Simulation summary

PdNiSi2 in P21 / GGA-PBEsol / energy of formation -0.4 eV per atom
Nb4Te3SSe4, sheet / LDA / energy of formation -0.7 eV per atom
CoGa3 in P42/mnm, No. 136 / revPBE / energy of formation -0.2 eV per atom [expt.: formation enthalpy = -118 kJ/mol (give or take 0.023, by high-temperature direct synthesis calorimetry)]
Pb8SnSiGe2 in I4/mmm / GGA-PBEsol (remark: doubtful: it includes the strain energy of another functional's geometry) / energy of formation 0.2 eV per atom
Ni2GaSb in Pmn21, No. 31 / GGA-PBE (remark: doubtful: it includes the strain energy of another functional's geometry) / energy of formation -0.2 eV per atom
TiO2 in Pnma, No. 62 / GGA-PBE / energy of formation -3.0 eV per atom [expt.: TiO2 (rutile, P42/mnm): formation enthalpy = -944 kJ/mol (298 K)]
Cs3AgCl4 in Pm-3m / GGA-PBEsol / energy of formation -1.5 eV per atom
Ga4Al2P3As3 in Cm, No. 8 / GGA-PBEsol (remark: doubtful: it includes the strain energy of another functional's geometry) / energy of formation -0.4 eV per atom
GaAlInP2As in Cm / LAK (remark: doubtful: it includes the strain energy of another functional's geometry) / energy of formation -0.5 eV per atom
Zr2SnSiO8 in P-1, No. 2 / GGA-PBEsol / energy of formation -2.7 eV per atom
WMoO6 in Amm2, No. 38, two-dimensional structure, 1-layer-thick film / GGA-PBE (remark: doubtful: it includes the strain energy of another functional's geometry) / energy of formation -2.0 eV per atom
CaCO in I4mm, No. 107 / PBE+D3 (remark: doubtful: it includes the strain energy of another functional's geometry) / energy of formation -0.8 eV per atom
Ga3As2Sb in P3m1, No. 156 / PET-OMAD-S (machine-learned potential) / energy of formation -0.2 eV per atom
HfTa2Mo2WC6 in Pm, No. 6 / PET-OMat-S (machine-learned potential) / energy of formation -0.3 eV per atom
TaTi2Si3C6 in P3m1, No. 156 / r²SCAN / energy of formation -0.2 eV per atom
Ge2BiSbTe4Se in Cm / AM05 (remark: doubtful: it includes the strain energy of another functional's geometry) / energy of formation -0.1 eV per atom